When ordered In0.25Ga0.25Al0.5N [P3m1] is calculated with PBE0@PBE, the computed smallest valence-to-conduction band gap at the same k-point is 2.971 eV.

When CdMn2Te3 [P3m1] is calculated with HSE06, the total magnetic moment per atom is 0.00 μB per atom.

We ran LDA on hcp Au [P63/mmc] (+1.6% biaxial strain in the (11-20) plane, other dimensions held) and found that its mean carrier speed at the Fermi energy is 12.44 10⁵ m/s.

When Zr5Si3 (P63/mcm) is measured, the formation enthalpy is -137.6 kcal/mol (298 K). We ran vdW-DF-C09 on Mn5Si3-type Zr5Si3 and found that its formation enthalpy is -0.88 eV atom⁻¹.

When CsRe2O6 [Fd-3m] is calculated with WC, the average DOS within approximately ±0.4 eV of the Fermi level is 0.611 states/eV per atom, the near-EF spin polarization is 1.92 % and the largest on-site spin moment is 0.694 Bohr magnetons.

When ordered HgS0.5Te0.5 [P3m1] is calculated with PBE, the bulk modulus is 41 GPa.

When ordered In0.2Ga0.6Al0.2As [R3m] is calculated with PBE, the cell volume per atom is 24.9 Å³/atom.

When ZrSn2N4 [Pm] is calculated with PBE (remark: doubtful), the hole eff. mass (directional harmonic avg.) is 1.402 m0.

When ordered Zr0.4Ti0.6N [R-3m] (-0.5% biaxial strain in the (0001) plane) is calculated with PW91, the average DOS within approximately ±0.2 eV of the Fermi level is 0.411 states/eV per atom.

Experiment gives unstrained K4ZnP2 (R-3m) a highest zone-centre phonon of 415 cm⁻¹ (powder, far-infrared absorption). We ran PBEsol on K4ZnP2 [R-3m] (+4.5% biaxial strain in the (0001) plane, other dimensions held) (remark: without LO-TO splitting) and found that its highest optical phonon frequency at Γ is 405 cm-1.

We ran PBEsol on MnFePtNi9 [P4mm] (-0.8% biaxial strain in the (110) plane) and found that its ε⊥ (normal to the (110) plane) is 0.566 %.

When Ag3NbS4 [P-43m] is calculated with PBEsol (remark: without LO-TO splitting), the highest optical phonon frequency at Γ is 388 cm-1.

When Pb2SnTiO6 [P4/mmm] is calculated with MACE-MPA-0 (machine-learned potential), the cell volume per atom is 13.2 Å³/atom.

We ran PBE on In2Ga [P-62m] and found that its ρ is 6.686 g/cc, its avg. NN distance rNN is 3.131 angstrom, its lattice parameter a is 8.807 angstrom, its c is 3.321 angstrom and its average distance from the In site to its first coordination shell is 3.314 angstrom.

We ran PET-MAD-S 1.6 (machine-learned potential) on Sr2NCl [R-3m] (-4.5% biaxial strain in the (0001) plane) and found that its total energy per atom referenced to zero strain is 36.70 meV/atom and its mean biaxial stress (tension positive) is -5.891 GPa.

We ran PBEsol on hcp Hf and found that its average DOS within approximately ±0.2 eV of the Fermi level is 0.814 states/eV per atom and its mean carrier speed at the Fermi energy is 3.785 10⁵ m/s.

Measurements on Al (Fm-3m) find a volume of 16.41 Å³/atom (diffraction). When Al is calculated with r2SCAN+D4, the cell volume per atom is 15.7 Å³/atom.

When KLaTi2O6 [Amm2] is calculated with PBE, the lattice parameter a is 7.861 angstrom, the lattice constant b is 5.586 angstrom, the c is 5.605 angstrom, the ρ is 4.989 g/cc, the avg. NN distance rNN is 2.067 angstrom and the minimum distance from O to its nearest neighbors is 1.895 angstrom.

When Ba6SnPbO2 [Fm-3m] is calculated with SevenNet-0 (machine-learned potential), the bulk modulus is 42 GPa.

When Mo2AlN3 [P-3m1] (at 1.5 GPa) is calculated with PBEsol, the average DOS within approximately ±0.2 eV of the Fermi level is 0.389 states/eV per atom.

When KLaSn2O6 [Pmm2] is calculated with r2SCAN (remark: without LO-TO splitting), the highest optical phonon frequency at Γ is 761 cm-1.

When NiFe (tetrataenite, P4/mmm) is measured, the density is 8.275 g/cm³ (calculated from cell). When NiFe [R-3m] is calculated with PBE, the lattice parameter a is 2.517 angstrom, the c is 12.40 angstrom, the ρ is 8.389 g/cc and the avg. NN distance rNN is 2.517 angstrom.

We ran PBE on Ca6ZnCoTi2O12 [R32] and found that its largest on-site spin moment is 2.449 Bohr magnetons.

When Cs2RbFeO3 [P213] is calculated with PBE+U, the cell volume per atom is 27.6 Å³/atom.

We ran PBE on TaIrCo2 [P4/mmm] (remark: without LO-TO splitting) and found that its highest optical phonon frequency at Γ is 231 cm-1.

When Ga3PAsSb [P3m1] is calculated with PBE+D3, the average DOS within approximately ±0.2 eV of the Fermi level is 0.033 states/eV per atom.

When NaNbO3 [R3c] is calculated with MACE-MPA-0 (machine-learned potential) (remark: without LO-TO splitting), the highest optical phonon frequency at Γ is 884 cm-1.

We ran PBE on ZrSi2CGe2 [P3m1] and found that its ρ is 5.011 g/cc, its avg. NN distance rNN is 2.227 angstrom, its lattice parameter a is 3.181 angstrom, its c is 11.53 angstrom and its mean bond length between the Zr site and its 4 nearest neighbours is 2.834 angstrom.

When Zr3Al3C5 [P63/mmc] (-1.5% uniaxial strain along [1-100]) is calculated with PET-OMat-S (machine-learned potential), the cell volume per atom is 12.2 Å³/atom.

When LaMn2Co3 [P6/mmm] is calculated with MACE-MPA-0 (machine-learned potential), the bulk modulus is 110 GPa.

When YSc2N3 [C2/m] (C2/m order with 44% unlike pairs) is calculated with r2SCAN (remark: doubtful: it includes the strain energy of another functional's geometry), the formation enthalpy is -2.10 eV atom⁻¹.

Experimentally, LiAsO3 (R-3) has a volume of 9.48 Å³/atom (diffraction). We ran PBEsol on ilmenite-type LiAsO3 and found that its cell volume per atom is 9.6 Å³/atom.